Simulation summary

At the r2SCAN-L level, SrPd$_2$P$_2$ (space group P4/mmm, No. 123) shows a density of states within about 0.2 eV of the Fermi energy of 0.343 states/eV per atom.
At the r2SCAN+SOC level, ZnWN$_2$ (space group P6$_3$mc, No. 186) shows an E$_f$ of -0.4 eV/atom.
At the PET-OMAD-S (machine-learned potential) level, InAlO$_3$ (space group R3m, No. 160) (+1% strain applied along the [11$\bar{2}$0] axis) shows a mean atomic volume of 11 A^3/atom.
At the PET-OMat-S (machine-learned potential) level, YIn$_3$GaN$_5$ (space group R3m, No. 160) shows a lowest q = 0 optical phonon frequency ν$_{opt}$ (minus sign if imaginary) of 43.84 cm^-1, a mean phonon thermal conductivity κ$_{ph}$ at a temperature of 300 K of 28.57 W m-1 K-1, an in-plane (⊥ c) lattice thermal conductivity at room temperature of 34.24 W m-1 K-1 and an average lattice thermal conductivity of the isotopically pure crystal at room temperature of 28.94 W m-1 K-1.
At the MACE-MPA-0 (machine-learned potential) level, Al2GaSbAs2 (space group P1) shows a bulk modulus of 64 GPa.
According to DFT (LDA), Li$_2$CuAsS$_4$ (space group I$\bar{4}$2m, No. 121) has a bulk modulus of 52 GPa.
At the DFT (PBEsol) level, Mg2SnSiN4 (space group I-42m) (at 2 GPa) shows a theoretical bandgap of 1.4 eV.
At the DFT (PBEsol) level, Bi$_2$AsS (space group R$\bar{3}$m, No. 166) shows a unit cell dimension a of 3.994 Å, a c lattice constant of 22.10 Å, a ρ of 8.568 g/cm3 and a mean NN distance of 2.946 Å.
At the SevenNet-l3i5+D3(BJ) (machine-learned potential) level, MgHg$_3$SSe$_2$Te (space group Cm, No. 8) ((100) biaxial strain, ε = +1.2%) shows a lowest q = 0 optical phonon frequency ν$_{opt}$ (minus sign if imaginary) of 15.09 cm^-1.
At the SevenNet-0 (machine-learned potential) level, Ti$_2$CoP (space group Amm2, No. 38) shows an E$_f$ of -0.9 eV/atom.
At the DFT (r2SCAN) level, InAl3AsSb3 (space group Pm) shows a unit cell dimension a of 7.522 Å, a unit-cell parameter b of 4.343 Å, a c lattice constant of 7.548 Å, a ρ of 4.540 g/cm3, a mean NN distance of 2.600 Å and a lattice angle β of the conventional cell of 109.4 deg.
According to DFT (PBEsol), Ti$_2$CAs (space group R3m, No. 160) has a lowest q = 0 optical phonon frequency ν$_{opt}$ (minus sign if imaginary) of 153.3 cm^-1, an e-ph resistivity at room temperature (I ∥ ab) of 27.57 uOhm cm, a phonon-limited resistivity along the c axis at room temperature of 20.88 uOhm cm, an EPC constant λ of 0.512 and an electron MFP at room temperature of 4.330 nm.
At the PBE0 level, GaSe (space group P63/mmc) (on the lattice of GaS) shows a theoretical minimum direct energy gap of 3.373 eV. In experiments on unstrained GaSe (P63/mmc), the smallest direct gap is 1.97 eV (powder, diffuse reflectance).
At the SCAN level, NbRuPdCu (space group Pmmm, No. 47) shows an E$_f$ of -0.2 eV/atom.
At the WC level, CdHg3Se2STe (space group Cm) shows a ΔH$_{mix}$ relative to CdHg$_3$Se$_3$Te (R3m) and CdHg$_3$S$_3$Te (R3m) of 1.939 meV per atom and a highest Γ-point phonon frequency of the simulation cell of 271.5 cm^-1.
According to DFT (LDA), YbNi$_2$Si$_2$ (space group I4/mmm, No. 139) has a mean atomic volume of 14 A^3/atom.
At the hybrid DFT (HSE06) level, nickel cyanamide (space group Cmcm, No. 63) shows a mean atomic volume of 10 A^3/atom. When NiCN2 (P63/mmc) is measured, the volume is 9.98 Å³/atom (293 K, diffraction).
At the DFT (r2SCAN) level, 6H-carborundum ((0001) biaxial strain, ε = +1.6%) shows a unit cell dimension a of 3.127 Å, a c lattice constant of 15.06 Å, a ρ of 3.132 g/cm3, a mean NN distance of 1.892 Å, a smallest first-neighbour distance of carbon of 1.890 Å and a maximum first-shell bond length around carbon of 1.910 Å. As measured, unstrained SiC (6H, P63mc) has a = 3.073, c = 15.118 Å and a density of 3.21 g/cm³ (calculated from cell, X-ray).
At the hybrid DFT (HSE06) level, cadmium(II) selenide (space group Fm$\bar{3}$m, No. 225) shows a mean atomic volume of 23 A^3/atom. Measurements on CdSe (P63mc) find a volume of 28.05 Å³/atom (diffraction).
At the MACE-MPA-0 (machine-learned potential) level, TaHf$_3$C$_4$ (space group Pm$\bar{3}$m, No. 221) (remark: without LO-TO splitting) shows a highest phonon wavenumber at q = 0 (without LO–TO splitting) of 613 cm^-1.
At the DD-RSH-CAM level, scandium orthotantalate (space group I$\bar{4}$m2, No. 119) shows a theoretical minimum direct energy gap of 5.485 eV.
According to DFT (PBEsol), Y$_2$ScInN$_4$ (space group P4/mmm, No. 123) (biaxially strained by -1.5% in the (001) plane, cell otherwise fixed) (remark: without LO-TO splitting) has a highest phonon wavenumber at q = 0 (without LO–TO splitting) of 494 cm^-1.
At the DFT (r2SCAN) level, Ti$_6$Ga$_2$C (space group P$\bar{6}$2m, No. 189) shows a mean atomic volume of 15 A^3/atom.
At the MS0 level, Ba$_4$PbTeSe$_4$ (space group I4/m, No. 87) (remark: doubtful: it includes the strain energy of another functional's geometry) shows an E$_f$ of -1.8 eV/atom.
At the PET-OMat-S (machine-learned potential) level, Cs2Al2P2S (space group C2/m) (-2% biaxial strain in the (001) plane) shows a strain-induced change in total energy of 5.357 meV per atom and a direction-averaged in-plane stress σ$_{ip}$ (positive for tension) of -1.556 GPa.
According to PET-OMAD-S (machine-learned potential), CaCu$_2$P$_2$ (space group P$\bar{3}$m1, No. 164) (remark: without LO-TO splitting) has a highest phonon wavenumber at q = 0 (without LO–TO splitting) of 314 cm^-1.
According to DFT (r2SCAN), TaMoW6 (space group Cmmm) has an E$_f$ of -0.1 eV/atom.
According to hybrid DFT (HSE06), In4BAs3Sb2 (space group Cm) (remark: doubtful: the gap is so narrow that the bands may be inverted) has a conduction-band effective mass of 0.03 m0.
According to OFR2, HfCo$_2$In (space group Fm$\bar{3}$m, No. 225) has a magnetic moment per atom of 0.3 μB per atom.
According to DFT (PBEsol), LuIr (space group P6$_3$/mmc, No. 194) has an E$_f$ of -0.7 eV/atom. In experiments on LuIr (Pm-3m), the formation enthalpy is -171 kJ/mol, or -0.886 eV/atom (298 K, high temperature calorimetry).
At the PET-MAD-S 1.6 (machine-learned potential) level, BaYPt2 (space group Amm2) shows a lowest q = 0 optical phonon frequency ν$_{opt}$ (minus sign if imaginary) of 56.93 cm^-1.
According to hybrid DFT (HSE06), ZrCuAl (space group P-6m2) has a mean atomic volume of 17 A^3/atom.